Calculated properties

crystal & space group & case & method & remark & result & measured \\
\hline
Al$_{2}$AsGa$_{2}$P$_{3}$ & Pm & neutral P vacancy (VP) (site 3 of 3), 32-atom supercell & PBEsol & - & calculated largest eigenvalue gap in the neighborhood of the Fermi level 0.436 eV; calculated highest occupied to lowest unoccupied eigenvalue gap 0.000 eV & - \\
Ge$_{6}$MoNb$_{2}$ & C222 & (0 0 1) surface, 20.1 Å thick film & LDA & doubtful: it includes the strain energy of another functional's geometry & γ$_{surf}$ 1.93 J m-2 & - \\
LaLuO$_{3}$ & P3m1 & (11-20) surface, 7.5 Å thick film & HSE06@PBE & - & ionization energy 5.47 eV & - \\
SrNbO3 & R-3c & neutral Sr vacancy, 40-atom cell, from the pure elements & MACE-MPA-0 (machine-learned potential) & - & formation enthalpy 2.23 eV & - \\
Bi$_{2}$O$_{4}$Sr & R-3m & Pb-for-Bi substitution (PbBi), 1 out of 8 & vdW-DF & - & M$_{tot}$ per cell 0.997 μ_B; largest local magnetic moment (spin contribution) 0.219 μ_B & - \\
Co$_{5}$CuGa$_{4}$ & P4/mmm & (1 0 1) surface, 11.1 Å thick film & HSE06 & doubtful & vacuum work function 4.17 eV & - \\
IrNiSe$_{4}$ & C2/m & neutral Se vacancy (VSe) (next to 2 Ir and 1 Ni), 36-atom supercell & HSE06+D3(BJ) & - & electronic DOS in a window of about ±0.4 eV centered on the Fermi energy 0.283 states/eV per atom & - \\
Co$_{2}$Fe$_{3}$Pt & P-3m1 & (10-10) surface, 10.5 Å thick film & HSE06 & - & vacuum work function 4.16 eV & - \\
CaMg$_{4}$Sn$_{3}$ & P4/mmm & - & LDA & - & E$_{form}$ -0.29 eV per atom & - \\
CsSe$_{2}$V & C2/c & - & r2SCAN & - & largest local magnetic moment (spin contribution) 1.877 μ_B & - \\
IrLaSn$_{3}$ & - & (100)-oriented film, ca. 10 Å thick, in the ordered crystal's own setting, outermost Sn sites occupied by Cd & r2SCAN & - & electronic DOS in a window of about ±0.2 eV centered on the Fermi energy 0.461 states/eV per atom & - \\
Ca$_{3}$CoMnO$_{6}$ & R-3c & neutral Co on the Mn site (CoMn), 44-atom supercell & r2SCAN & - & average nearest-neighbor outward relaxation at the defect site 0.013 Å; maximum change in position of a host atom 0.054 Å & - \\
AgInMg$_{2}$Te$_{4}$ & I-42m & Pb-for-In substitution (PbIn), 1 out of 5 & r2SCAN & - & substitutional energy 1.12 eV & - \\
BrEu$_{2}$H$_{3}$ & P-3m1 & neutral He at an interstitial site ($\mathrm{He_{i}}$), 24-atom supercell & PBEsol & - & calculated highest occupied to lowest unoccupied eigenvalue gap 0.000 eV & - \\
AgTi$_{4}$Zn & P4/mmm & - & PBEsol & without LO-TO splitting & highest optical phonon frequency at Γ 287 1/cm & - \\
YScAgCu & P4mm & (110) surface, 11.9 Å film & HSEsol & - & electronic DOS in a window of about ±0.2 eV centered on the Fermi energy 0.594 states/eV per atom & - \\
B$_{8}$Co$_{7}$Ni & Pm & neutral Co vacancy (VCo) (site 6 of 7), 32-atom supercell & LDA & - & electronic DOS in a window of about ±0.4 eV centered on the Fermi energy 0.376 states/eV per atom & - \\
CuO$_{4}$Ru & - & (010)-oriented film, t$_{film}$ ≈ 9 Å, surface ∥ parent {100}_tet, S replacing the outermost O & r2SCAN & - & calculated VBM–CBM gap 0.00 eV & - \\
Ca$_{3}$Ge$_{2}$In$_{4}$ & P31m & - & vdW-DF3-opt2 & - & electronic DOS in a window of about ±0.4 eV centered on the Fermi energy 0.379 states/eV per atom & - \\
AsPRh & P2$_{1}$/c & - & r2SCAN & - & a 5.941 Å; lattice parameter b 5.948 Å; lattice parameter c 5.997 Å; ρ 7.098 g/cc; mean nearest-neighbor separation 2.332 Å; ∠(a, c) of the conventional cell 112.8 degrees & - \\
Al$_{5}$Fe$_{10}$Ga & C2 & neutral Fe on the Al site (FeAl) (next to 10 Fe), 32-atom supercell & HSE06 & doubtful: the cells may differ in a second way, such as a distortion that only some of them made, so their differences needn't come from the stated change & electronic DOS in a window of about ±0.4 eV centered on the Fermi energy 0.297 states/eV per atom; spin polarisation in the vicinity of the Fermi level -34.80 %; M$_{tot}$ per cell 55.26 μ_B; largest local magnetic moment (spin contribution) 3.135 μ_B & - \\
Ag3SbTe4 & C2/m & neutral Ag-on-Te antisite (next to 4 Ag and 2 Sb), 24-atom cell, from the pure elements & r2SCAN & - & formation enthalpy 0.82 eV & - \\
monoclinic O$_{2}$Zr & P2$_{1}$/c & - & optB86b-vdW & - & calculated largest eigenvalue gap in the neighborhood of the Fermi level 3.651 eV; calculated highest occupied to lowest unoccupied eigenvalue gap 3.651 eV & band gap = 5.5 eV \\
Ag$_{2}$Cr$_{2}$MnS$_{6}$ & C2/m & (0 1 0) surface, 10.2 Å thick film & HISS & - & largest local magnetic moment (spin contribution) 3.678 μ_B & - \\
AlAu$_{2}$Sc & Fm-3m & (1 1 0) surface, 9.2 Å thick film & HSE06 & doubtful: it includes the strain energy of another functional's geometry & γ$_{surf}$ 1.20 J m-2 & - \\
beta-GaSe & - & Nb-for-Se substitution (NbSe), 1 out of 16 & LDA & - & calculated highest occupied to lowest unoccupied eigenvalue gap 0.000 eV & - \\
Mo$_{2}$Se$_{5}$TeV & Cm & nanosheet, 1-layer slab & HSE12s & - & net magnetic moment μ 0.11 Bohr magnetons per atom & - \\
CuO$_{6}$Ta$_{2}$ & P-1 & Ti-for-Ta substitution (TiTa), 1 out of 8 & r2SCAN & not the ground state & a 3.855 Å; lattice parameter b 5.129 Å; lattice parameter c 6.382 Å; volume change per atom -1.641 % & - \\
Bi$_{2}$La$_{3}$Te & P-3m1 & (11-20) surface, 6.9 Å thick film & HSE06 & doubtful: it includes the strain energy of another functional's geometry & γ$_{surf}$ 0.90 J m-2 & - \\
CdHg$_{4}$Se$_{3}$Te$_{2}$ & Imm2 & (1 0 0) surface, 4.5 Å thick film & r2SCAN & - & γ$_{surf}$ 0.17 J m-2 & - \\
NdO$_{2}$ & C2/m & (0 1 0) surface, 4.0 Å thick film & PBEsol & - & mean nearest-neighbor separation 1.926 Å; height difference between the highest and lowest nuclei in the film 1.992 Å; shortest nearest-neighbor distance 1.470 Å & - \\
AuCa$_{3}$Ge$_{2}$Sn$_{3}$ & P-62m & (10-10) surface, 19.6 Å thick film & PBEsol & - & calculated VBM–CBM gap 0.00 eV & - \\